Simulation summary

[DFT (PBEsol)] Fe3CoNi6 in P21/m, (010) surface, 4.0 Å film: computed band gap = 0.00 eV
[DFT (PBEsol)] IrCo, (010)-oriented film, about 8 Å thick ({0001} on the underlying hexagonal axes), with Ru for the outermost Co (remark: doubtful): magnetic moment = 0.17 μB per atom
[DFT (r2SCAN)] BaRu4Sb12 in Im-3: lattice constant a = 9.379 Å; vs measured: a = 9.315 Å (powder, X-ray diffraction)
[DFT (r2SCAN)] YScIrNi in F-43m, (110) surface, 4.6 Å film: work function = 3.07 eV
[DFT (LDA)] PtSSe in P-3m1, 2D form, 4 layers: ionization energy = 5.74 eV
[DFT (LDA)] Co3AuSn2 in P-3m1, (10-10) surface, 3.7 Å film: magnetic moment = 0.76 μB per atom
[r2SCAN+rVV10] Nb2Ru3Ni3Al4 in P1, point defect Ru_Ni⁰ (site 2 of 3), 36-atom cell, from the pure elements: formation energy = -0.51 eV
[MS0] ordered InAs0.75Sb0.25 in P1, point defect Se_Sb, 1 in 4 (remark: doubtful: it includes the strain energy of another functional's geometry): substitution energy = -0.36 eV
[hybrid DFT (HSE06)] (010) zinc metatitanate surface in Cmc2_1, 13.7 Å film: computed band gap = 4.02 eV; vs measured: bulk ZnTiO3 (R-3): band gap = 3.1 eV
[DFT (r2SCAN)] SmRh in Pm-3m: volume = 21.2 Å³ per atom; vs measured: volume = 20.78 Å³/atom (diffraction)
[hybrid DFT (HSE06)] SnZrO3 in R-3, 2D form, 3 layers: computed band gap = 3.05 eV
[DFT (r2SCAN)] Rh4Ni in I4/mmm, point defect V_Ni⁰, 25-atom cell: mean outward shift of the defect site's first shell of neighbours = -0.020 Å, largest shift of a host atom = 0.035 Å
[DFT (r2SCAN)] LaBiAl2O6 in Imm2, point defect Si_Bi, 1 in 4 (remark: doubtful: the result may have an error that comes from the set-up or the analysis): largest spin moment on one atom = 0.194 μB
[DFT (PBEsol)] YFe2Ge2 in I4/mmm: volume = 15.5 Å³ per atom
[MS-B86bl] Sc4Ir2Si, (0001) film, about 15 Å thick (on the ordered crystal's own axes), with Y for the outermost Sc: density of states within about 0.2 eV of the Fermi level = 0.517 states/eV per atom
[hybrid DFT (HSE06)] ScNbPd6 in P4/mmm, point defect Pt_Pd (next to 4 Nb and 8 Pd), 1 in 24: density of states within about 0.4 eV of the Fermi level = 0.265 states/eV per atom